Calculated properties

When half-Heusler LiAlSi (ε_biax = +2% in the (110) plane) is calculated with DFT-LDA (remark: without LO-TO splitting), the ω_max(Γ) is 377 cm-1.
We ran PET-OMat-S (machine-learned potential) on hcp Ag (remark: without LO-TO splitting) and found that its ω_max(Γ) is 158 cm-1.
In experiments on unstrained KTaO3 (Pm-3m), the highest zone-centre phonon is 543 cm⁻¹ (powder, 300 K, infrared reflectivity). We ran DFT (PBEsol) on cubic KTaO3 (ε_biax = -1% in the (001) plane) (remark: without LO-TO splitting) and found that its ω_max(Γ) is 570 cm-1.
When hexagonal Na3Sb (space group P63/mmc) (+1% biaxial strain in the (0001) plane) is calculated with DFT (PBEsol) (remark: without LO-TO splitting), the ω_max(Γ) is 203 cm-1.
When GeO2 (P3221) is measured, the highest zone-centre phonon is 960 cm⁻¹ (Raman). When alpha-quartz GeO2 is calculated with PET-OMat-S (machine-learned potential) (remark: without LO-TO splitting), the ω_max(Γ) is 886 cm-1.
When TaW2 (space group I4/mmm, No. 139) is calculated with DFT (PBEsol) (remark: without LO-TO splitting), the ω_max(Γ) is 210 cm-1.
We ran DFT (PBEsol) on K2MoO4 (space group Fd-3m) (remark: without LO-TO splitting) and found that its ω_max(Γ) is 885 cm-1.
We ran r2SCAN meta-GGA on TiTaNb2 (space group P4mm, No. 99) (remark: without LO-TO splitting) and found that its ω_max(Γ) is 227 cm-1.